compound & space group & system & method & remark & result & measured \\
\hline
Cd$_{2}$HgS$_{2}$Se & P3m1 & with +1.6% equibiaxial strain parallel to (0001) in the ordered crystal's frame & HSE & - & computed widest gap near the Fermi level 0.873 eV; computed gap between filled and empty levels 0.873 eV & - \\
CdMgS$_{2}$ & R$\bar{3}$m & neutral Mg-on-Cd antisite (Mg$_{\mathrm{Cd}}$), supercell of 28 atoms & r²SCAN & - & computed widest gap near the Fermi level 2.053 eV; computed gap between filled and empty levels 2.053 eV & - \\
CdPb$_{2}$S$_{2}$Se & P3m1 & - & rev-vdW-DF2 & - & computed widest gap near the Fermi level 0.664 eV; computed gap between filled and empty levels 0.664 eV & - \\
vacancy-ordered double perovskite Cl$_{6}$Rb$_{2}$Sn & Fm$\bar{3}$m & Bi substituting for Sn (Bi$_{\mathrm{Sn}}$), 1-in-4 replacement & PBE+D3(BJ) & - & computed widest gap near the Fermi level 2.055 eV; computed gap between filled and empty levels 0.118 eV & undoped Cl6Rb2Sn (Fm-3m): optical gap = 4.42 eV (powder, diffuse reflectance) \\
HfO$_{4}$Zr & P$\bar{4}$m2 & N substituting for O (N$_{\mathrm{O}}$) (next to 2 Hf), 25% N-doped, under -1% (001) epitaxial strain & GGA-PBEsol & doubtful: the moment doesn't fit the electron count, so bands are partly filled on this k-mesh & computed widest gap near the Fermi level 2.344 eV; computed gap between filled and empty levels 0.000 eV & - \\
perovskite F$_{3}$KMg & Pm$\bar{3}$m & neutral K vacancy (V$_{\mathrm{K}}$), supercell of 40 atoms & HSE & - & computed widest gap near the Fermi level 9.464 eV; computed gap between filled and empty levels 0.000 eV; net spin moment of the cell 1 μB; largest spin moment on one atom 0.043 μB & - \\
CdZnSSe & P3m1 & Te substituting for S, 1 in 9 & HSE06@PBE & - & computed widest gap near the Fermi level 1.554 eV; computed gap between filled and empty levels 1.554 eV & Cd0.5Zn0.5S0.5Se0.5 (wurtzite, P63mc): band gap = 2.43 eV (film, 300 K, optical transmission) \\
zinc-blende CdTe & F-43m & Bi substituting for Te, 1 in 16 & PBE+D3 & - & computed widest gap near the Fermi level 0.422 eV; computed gap between filled and empty levels 0.000 eV & undoped CdTe (zincblende, F-43m): band gap = 1.49 eV (298 K, direct) \\